First-principles data

Q: What does PBEsol+U give for LiCrAsCl [P3m1, #156]?
A: The volume is 17.9 Å³/atom.

Q: What does SevenNet-l3i5 (machine-learned potential) give for ordered CdSe0.5Te0.5 [P-4m2, #115]?
A: The bulk modulus is 37 GPa.

Task: estimate the DFT-PBEsol result for Ni2In3 [P-3m1, #164] (+1% biaxial strain in the (11-20) plane).
Answer: volume 17.4 Å³/atom
In the lab, unstrained Ni2In3 (P-3m1) shows a volume of 17.65 Å³/atom (diffraction).

Task: estimate the PET-MAD-S 1.6 (machine-learned potential) result for ordered Sn0.5Ge0.5S [P4/mmm, #123].
Answer: volume 22.4 Å³/atom

Q: What does DFT-PBE give for NaBaTiBiO6 [F-43m, #216] (remark: doubtful: the gap is so narrow that the bands may be inverted)?
A: The hole mass (harmonic mean over directions) is 1.427 m_e.

Task: estimate the revTPSS result for In2AlN3 [I-4m2].
Answer: computed smallest direct gap 0.327 eV

Task: estimate the HSE06@PBE result for Zn2PbTe3 [P3m1, #156].
Answer: computed band gap 1.36 eV

Q: What does PBE+D3(BJ) give for W2S3Se [Pmm2] (+1% uniaxial strain along [001])?
A: The lattice constant a is 3.179 Å, the lattice constant b is 12.32 Å, the lattice constant c is 5.567 Å, the density is 8.268 g/cm³, the mean distance to the nearest neighbour is 2.430 Å and the shortest distance from Se to its first shell of neighbours is 2.523 Å.